{"compound": "Mn2FePtPd2", "space_group": "P4mm, tetragonal", "system": "fixed Mn2FePtNi2 cell", "method": "DFT-PBEsol", "mean nearest-neighbour distance [Å]": 2.539, "mean distance between the palladium site and the 12 closest atoms [Å]": 2.600}
{"compound": "HgMg2Te3", "space_group": "Imm2", "method": "MN15", "theoretical lowest direct band-gap energy E_dir [eV]": 2.930}
{"compound": "magnesium telluride (MgTe)", "space_group": "I4/m, tetragonal", "method": "DFT-r2SCAN", "average volume per atom [Å³/atom]": 31.5, "measured": "MgTe (P63mc): volume = 33.00 Å³/atom (diffraction)"}
{"compound": "Cu3GaS6", "space_group": "Cmmm, orthorhombic", "method": "DFT-PBEsol", "remark": "doubtful", "average volume per atom [Å³/atom]": 17.3}